[SevenNet-0 (machine-learned potential)] bismuth phosphate (BiPO₄) (space group #63): formation enthalpy = -2.00 eV per atom [observed: BiPO4 (monoclinic, P21/c): formation enthalpy -1173 kJ/mol]
[PET-OMAD-S (machine-learned potential)] Bi3 Ga2 In1 (space group #119), (001) plane strained biaxially by +1%: mean atomic volume = 33.9 Å^3/atom
[PBE] Ca2 O6 Sc1 Ta1 (space group #87): formation enthalpy = -3.16 eV per atom
[HSE06@PBE] Ba2 O6 Te1 Zn1 (space group #225), (001) plane strained biaxially by +2%: calculated minimum direct energy gap = 2.269 eV
[PET-MAD-S 1.6 (machine-learned potential)] RhPtAl2 (space group P4/mmm), -1.5% biaxial strain in the (001) plane (remark: without LO-TO splitting): highest Γ-point phonon frequency = 390 cm⁻¹
[PBEsol] ordered Ta₀.₅Nb₀.₅N (space group #164), ordered P-3m1 structure with 12% unlike-atom pairs: formation enthalpy = -1.32 eV per atom
[LDA] Ge2 Si2 Ta1 W1 (space group #12), (010) plane strained biaxially by +3% (remark: doubtful: the k-mesh, or the interpolation on it, may be too coarse): near-Fermi-level density of states (DOS, window half-width ≈ 0.2 eV) = 0.277 states/eV per atom
[PBEsol] Pt5TlSi (space group P4/mmm), +1.5% biaxial strain in the (001) plane: unit cell dimension a = 4.018 Å, lattice parameter c = 7.035 Å, ρ = 17.66 g/cc, mean nearest-neighbour distance = 2.568 Å, shortest bond length from Si to its first coordination sphere = 2.459 Å, longest Si–neighbour distance in the first coordination sphere = 2.459 Å
[PBE] O6 Ru1 Sr2 Zr1 (space group #12), +1% strain applied along the [100] axis: calculated band gap Eg = 0.00 eV
[PBE] 2H-SiC (space group P63mc), -3% uniaxial strain along [1-100]: mean atomic volume = 10.3 Å^3/atom [observed: unstrained SiC (P63mc): volume 10.34 Å³/atom (diffraction)]
[optB88-vdW] ordered W₀.₅Mo₀.₅S₂ (space group #160): mean atomic volume = 18.3 Å^3/atom
[MACE-MPA-0 (machine-learned potential)] In5GaNAs5 (space group Cm): mean atomic volume = 26.0 Å^3/atom
[PBE] Bi1 Cd1 Cl1 Se2, 2D slab: IP = 5.66 eV
[PET-OMAD-S (machine-learned potential)] ordered CsGeCl₁.₅I₁.₅ (space group #115): formation enthalpy = -1.14 eV per atom
[PBEsol] ordered W₀.₅Mo₀.₅Al₅ (space group #149), (0001) plane strained biaxially by -2%: mean atomic volume = 14.7 Å^3/atom
[PBE] zirconium monosilicide (ZrSi) (space group #225), lattice fixed to that of ZrAs: incompressibility = 97 GPa